Computed values

Task: estimate the AM05 result for Ni2Si in Pnma.
Answer: length of lattice vector a 4.890 angstrom, length of lattice vector b 3.702 angstrom and lattice parameter c 6.996 angstrom
Experimentally, Ni2Si (Pnma) has a = 5.001, b = 3.727, c = 7.054 Å (powder, Guinier X-ray diffraction, on the paper's own axes).

Q: What does DFT-r2SCAN give for C40 TaSi2 in P6422?
A: The length of lattice vector a is 4.778 angstrom and the lattice parameter c is 6.553 angstrom.
In the lab, TaSi2 (P6422) shows a = 4.77, c = 6.55 Å (C40).

Task: estimate the PBE0 result for rock salt ytterbium monoarsenide.
Answer: length of lattice vector a 5.877 angstrom
Measurements on it find a = 5.698 Å (NaCl type).

Q: What does DFT-r2SCAN give for zinc blende manganese monosulfide?
A: The length of lattice vector a is 5.541 angstrom.
As measured, MnS (F-43m) has a = 5.6 Å (β, cF8).

Q: What does HSE06+D3 give for EuMg2Sb2 in P-3m1, #164?
A: The length of lattice vector a is 4.620 angstrom and the lattice parameter c is 7.568 angstrom.
In experiments on EuMg2Sb2 (P-3m1), a = 4.653, c = 7.667 Å (trigonal CaAl2Si2-type, single crystal, 6.6 K, single-crystal neutron diffraction).

Q: What does RPBE give for Pb3Sc5 in P63/mcm, #193?
A: The length of lattice vector a is 8.647 angstrom and the lattice parameter c is 6.270 angstrom.
As measured, it has a = 8.467, c = 6.158 Å (diffraction).

Task: estimate the DFT-PBEsol result for alpha-bismuth triselenide.
Answer: length of lattice vector a 4.129 angstrom and lattice parameter c 28.721 angstrom
In the lab, Bi2Se3 (R-3m) shows a = 4.14, c = 28.59 Å.

Task: estimate the BEEF-vdW result for Be3Al2Si6O18 (beryllium aluminium silicate) in P6/mcc, #192.
Answer: length of lattice vector a 9.315 angstrom and lattice parameter c 9.255 angstrom
Measurements on it find a = 9.19, c = 9.19 Å (beryl).

Task: estimate the RPBE result for RuO2 in Pa-3.
Answer: length of lattice vector a 4.909 angstrom
When it is measured, a = 4.859 Å (time-of-flight neutron powder diffraction).

Q: What does vdW-DF3-opt2 give for ZrI3 (zirconium(III) iodide) in Pmmn, #59?
A: The length of lattice vector a is 6.478 angstrom, the length of lattice vector b is 12.524 angstrom and the lattice parameter c is 7.232 angstrom.
As measured, ZrI3 (Pmmn) has a = 6.679, b = 12.594, c = 7.292 Å (293 K, diffraction, on the paper's own axes).

Task: estimate the r2SCAN+rVV10 result for Cs (caesium) in Fm-3m, #225.
Answer: length of lattice vector a 7.795 angstrom

Q: What does vdW-DF2 give for L12 Rh3Sc?
A: The length of lattice vector a is 4.030 angstrom.
Experimentally, Rh3Sc (Pm-3m) has a = 3.9 Å (Cu3Au type).

Task: estimate the RPBE result for X2 phase yttrium monosilicate.
Answer: length of lattice vector a 14.589 angstrom, length of lattice vector b 6.886 angstrom, lattice parameter c 10.660 angstrom and β 121.95 deg
Experiment gives it a = 14.406, b = 6.728, c = 10.421 Å (diffraction, on the paper's own axes).

Task: estimate the DFT-PBE result for rock salt hafnium(IV) carbide.
Answer: length of lattice vector a 4.655 angstrom
Experimentally, it has a = 4.641 Å.

Task: estimate the RPBE result for Cs3Sb2Br9 (caesium antimony bromide) in P-3m1, #164.
Answer: length of lattice vector a 8.513 angstrom and lattice parameter c 10.367 angstrom
As measured, it has a = 7.902, c = 9.712 Å (layered vacancy-ordered perovskite, 300 K, powder XRD).

Q: What does r2SCAN+D3 give for Ca10Ge16B6O51 in Pba2?
A: The length of lattice vector a is 15.069 angstrom, the length of lattice vector b is 26.293 angstrom and the lattice parameter c is 4.707 angstrom.